Tl2Ti(BO3)2 [R-3, #148]
functional: r2SCAN+rVV10
cell volume per atom: 14.0 A^3/atom

RbAuTe [Cmcm]
functional: HSE06
theoretical Eg: 2.55 eV

calcium dichloride [P-62m, #189]
functional: r2SCAN+rVV10
mass per unit volume: 2.77 g cm⁻³
energy above the convex hull of competing phases: 47 meV atom⁻¹
atomization energy per atom: 4.37 eV/atom
experiment: CaCl2 (Pnnm): density = 2.15 g/cm³ (given as specific gravity), cohesive energy = 4.17 eV per atom (heats of formation)

Li4SrAs2 [R-3m, #166]
functional: AFQMC on cohesion (against r2SCAN)
auxiliary-field quantum Monte Carlo correction to the cohesive energy: 0.03 eV/atom

Pb2W5O15 [P4/mbm, #127]
functional: r2SCAN
enthalpy of formation: -2.12 eV/atom

plumboselite (Pb3O2(SeO3)) [Cmc21, #36]
functional: r2SCAN+rVV10
mass per unit volume: 8.02 g cm⁻³
atomization energy per atom: 4.12 eV/atom
experiment: density = 7.98 g/cm³ (orthorhombic, X-ray density)

CsFePd3As2 [I4/mmm]
functional: r2SCAN
net magnetic moment μ: 0.00 μ_B/atom

K2Na8O5 [C2/m, #12]
functional: r2SCAN
enthalpy of formation: -1.28 eV/atom

CsWCl5 [P4/m, #83]
functional: r2SCAN+U
highest magnetic moment on any atom: 1.26 μ_B
spontaneous magnetization: 0.00 T
FM stabilisation energy against the most favourable competing order: -35 meV per magnetic atom

BeGeN2 [Pmc21, #26]
functional: HSE06
theoretical minimum direct band gap: 4.86 eV
mass per unit volume: 4.99 g cm⁻³
energy above the convex hull of competing phases: -152 meV atom⁻¹
experiment: band gap = 4.9 eV (powder, diffuse reflectance)

SiB2O5 [I-4, #82]
functional: DD-r2SCANH
energy by which the lowest direct gap exceeds the band gap with the DD-r2SCANH functional: 0.04 eV

Sr2CrRuO6 [Fm-3m]
functional: r2SCAN
mass per unit volume: 6.01 g cm⁻³
energy above the convex hull of competing phases: -49 meV atom⁻¹
atomization energy per atom: 5.47 eV/atom

LaEuMg [Fmmm, #69]
functional: PBE
highest magnetic moment on any atom: 7.04 μ_B
spontaneous magnetization: 0.00 T
absolute DOS spin polarization at EF: 0.0 %
FM stabilisation energy against the most favourable competing order: -27 meV per magnetic atom

FeP2O6 [C2/c, #15]
functional: r2SCAN+U
cell volume per atom: 12.2 A^3/atom
experiment: volume = 12.09 Å³/atom (295 K, diffraction)

Sr2RhH5 [Pmn21, #31]
functional: r2SCAN+rVV10
enthalpy of formation: -0.67 eV/atom

GdCu2I5 [C2, #5]
functional: r2SCAN
mass per unit volume: 5.36 g cm⁻³
energy above the convex hull of competing phases: 36 meV atom⁻¹
atomization energy per atom: 3.14 eV/atom

SrMnO2 [P2/m, #10]
functional: r2SCAN+U
mass per unit volume: 5.25 g cm⁻³
energy above the convex hull of competing phases: 40 meV atom⁻¹

Ta2ZnC [P63/mmc, #194]
functional: r2SCAN
mass per unit volume: 12.82 g cm⁻³
energy above the convex hull of competing phases: 76 meV atom⁻¹
atomization energy per atom: 6.70 eV/atom
D(EF): 0.23 per eV per atom

Co2SnSe3S [Cm, #8]
functional: r2SCAN
maximal altermagnetic spin-splitting energy: 0.14 eV
average altermagnetic spin splitting: 0.037 eV
energy of the lowest non-altermagnetic order relative to the lowest altermagnetic order: 16.7 meV per magnetic atom

dibarium nitride [R-3m, #166]
functional: rev-vdW-DF2
mass per unit volume: 4.70 g cm⁻³
energy above the convex hull of competing phases: -78 meV atom⁻¹
D(EF): 0.78 per eV per atom

thorium nitride fluoride [R-3m, #166]
functional: r2SCAN
enthalpy of formation: -3.03 eV/atom

Li2PdGeO4 [P4/nmm, #129], spin-paired calculation
functional: r2SCAN
enthalpy of formation: -1.61 eV/atom

Sr2InRuO6 [P21/c]
functional: r2SCAN
mass per unit volume: 6.21 g cm⁻³
energy above the convex hull of competing phases: -19 meV atom⁻¹
atomization energy per atom: 5.15 eV/atom

Cs2RhAsH6 [P-3m1, #164]
functional: r2SCAN
enthalpy of formation: -0.08 eV/atom